DFT results

PBEsol+DMFT gives AgNi2Sc3 (space group P4/mmm) a max. long-lived d moment (PM state) of 0.060 μ_B, a maximum instantaneous local moment of a d shell of 1.016 μ_B and a mass enhancement m*/m of 1.102.
r2SCAN meta-GGA gives Au4Ta7Ti (space group I4mm) a calculated electronic band gap of 0.00 eV.
HSE06 hybrid DFT gives Bi2CaTl2 (space group I4/mmm) a cell volume per atom of 33.6 Å³ per atom.
SevenNet-l3i5 (machine-learned potential) predicts that S2VZr (space group Pmma) has a softest optical mode frequency at q = 0 (negative if unstable) of -91.98 cm-1.
DFT-LDA gives Fe3Ta2V (space group R-3m) (+4.5% biaxial strain parallel to (0001), zero out-of-plane strain) a net spin moment of 0.00 μ_B/atom.
vdW-DF-C09 predicts that MoNbS6Ti (space group P3m1) (biaxially strained by +1% in the (0001) plane) has a calculated electronic band gap of 0.00 eV.
HSEsol gives F6NiRh (space group P312) a largest single-site spin moment (m_max) of 1.788 μ_B.
r2SCAN meta-GGA predicts that In3Al2N2P3 (space group R3m) (-3% biaxial strain in the (0001) plane) has a lattice parameter a of 3.677 Å, a lattice parameter c of 47.26 Å, a density of 4.677 g/cm³, an average nearest-neighbor distance ⟨d_NN⟩ of 2.195 Å, a shortest bond length from In to its first coordination sphere of 2.157 Å and a maximum first-shell bond length around indium of 2.550 Å.
HSE12s predicts that PbMgSe2 (space group Pmmn) (+1.5% shear strain between [010] and [100]) has a calculated minimum direct energy gap of 1.923 eV.
DD-RSH-CAM predicts that HgMg4PbSe4Te2 (space group Cm) (biaxially strained by +3% in the (010) plane) has a calculated minimum direct energy gap of 2.216 eV.
HSE06 hybrid DFT gives HgLiRbSe2 (space group I-4m2) (remark: doubtful: it includes the strain energy of another functional's geometry) an enthalpy of formation of -0.99 eV/atom.
OFR2 predicts that CNb (space group P-6m2) has a density of states within about 0.2 eV of the Fermi energy of 0.832 states/eV per atom, a Fermi velocity averaged over the Fermi surface of 3.596 10⁵ m/s and an energy relative to the rock-salt phase of 414.0 meV/atom.
DD-PBE0 gives Al2Ca2F2GeO8Si (space group C2) a calculated electronic band gap of 8.42 eV.
DFT (PBEsol) gives Cu4Pd3Rh (space group I4/mmm) a softest optical mode frequency at q = 0 (negative if unstable) of 89.66 cm-1.
As measured, Cl2Sr (Fm-3m) has a density of 3.05 g/cm³ (288 to 298 K). HSE06+D3 gives Cl2Sr (space group P6_3/mmc) a lattice parameter a of 5.002 Å, a lattice parameter c of 6.911 Å, a density of 3.516 g/cm³, an average nearest-neighbor distance ⟨d_NN⟩ of 3.047 Å and a d_min(Sr–any atom) of 2.888 Å.
DFT-LDA gives FeSe2Tl (space group C2/m) (uniaxially strained by -3% along [010]) (remark: not the ground state; doubtful) a density of states within about 0.2 eV of the Fermi energy of 0.702 states/eV per atom.
HSE06 hybrid DFT predicts that Al6CuIrPt (space group P4mm) has a calculated electronic band gap of 0.00 eV.
GFN1-xTB (tight binding) gives HfPd7 (space group Fm-3m) (under an applied pressure of 4.5 GPa) a cell volume per atom of 16.3 Å³ per atom.
MACE-MPA-0 (machine-learned potential) predicts that AsHf2Sc (space group Cmcm) (remark: without LO-TO splitting) has a top zone-centre optical mode of 166 cm-1.
Experiment gives As (R-3m) a volume of 21.33 Å³/atom (78 K, diffraction). DFT-LDA predicts that gray As (space group R-3m) has a cell volume per atom of 20.4 Å³ per atom.
r2SCAN+rVV10 gives AgFPbSe (space group P4/nmm) a directionally averaged hole effective mass (harmonic mean) of 0.629 m₀.
LAK gives Ba2O2S2Sn (space group P2_1/m) an enthalpy of formation of -2.11 eV/atom.
DFT (PBEsol) predicts that AsCa4Cs4PSb2 (space group Aem2) (under an applied pressure of 3 GPa) has a directionally averaged hole effective mass (harmonic mean) of 1.215 m₀.
DFT (PBEsol) predicts that Ag2S3SeSnSr (space group P2_1) has a median optical transition energy of 4.149 eV and a total energy with respect to the P1-ordered phase of -1.016 meV/atom.